compound & space group & method & mean atomic volume [Å3/atom] & measured \\
\hline
LiBO$_2$ (lithium metaborate) & P2$_1$/c, No. 14 & PET-MAD (a learned potential that was trained on r²SCAN), at its own relaxed structure and not DFT's & 9.2 & volume 9.26 Å³/atom (diffraction) \\
pseudo-hollandite TlCr$_5$Se$_8$ & - & DFT (PBE) & 21.3 & volume 20.76 Å³/atom (diffraction) \\
heazlewoodite (trinickel disulfide) & - & vdW-DF2 & 15.0 & volume 13.50 Å³/atom (diffraction) \\
jalpaite (Ag$_3$CuS$_2$) & - & rev-vdW-DF2 & 17.9 & volume 18.41 Å³/atom (diffraction) \\
β-iron monoboride & Pnma, No. 62 & DFT (PBEsol) & 7.7 & volume 8.23 Å³/atom (300 K, diffraction) \\
orthorhombic SiSe2 & Ibam & DFT (r2SCAN) & 30.5 & volume 28.25 Å³/atom (diffraction) \\
CsCl-type LaAg & Pm-3m & vdW-DF2 & 30.6 & volume 26.58 Å³/atom (diffraction) \\
bixbyite gadolinia & - & rev-vdW-DF2 & 15.8 & volume 15.80 Å³/atom (293 K, diffraction) \\
CsBiGeS$_4$ & P2$_1$/c, No. 14 & r²SCAN+D4 & 28.8 & volume 28.72 Å³/atom (153 K, diffraction) \\
cubic Laves phase ZrCo$_2$ & - & LAK & 15.1 & volume 13.89 Å³/atom (diffraction) \\
delafossite CuGaO2 & R-3m & revPBE+D3 & 11.1 & volume 11.32 Å³/atom (diffraction) \\
tetragonal CsAuCl$_3$ perovskite & - & HSE06+D3 & 29.6 & volume 30.49 Å³/atom (diffraction) \\
pyromorphite (lead chlorophosphate) & - & hybrid DFT (HSE06) & 15.5 & volume 15.14 Å³/atom (diffraction) \\
tetragonal pentamolybdenum trisilicide & I4/mcm, No. 140 & vdW-DF-cx & 14.2 & volume 14.17 Å³/atom (diffraction) \\
CaIrO3 & Cmcm & vdW-DF-cx & 11.2 & volume 11.31 Å³/atom (205 K, diffraction) \\
huntite-type YAB & - & r²SCAN+D3 & 8.9 & volume 9.02 Å³/atom (diffraction) \\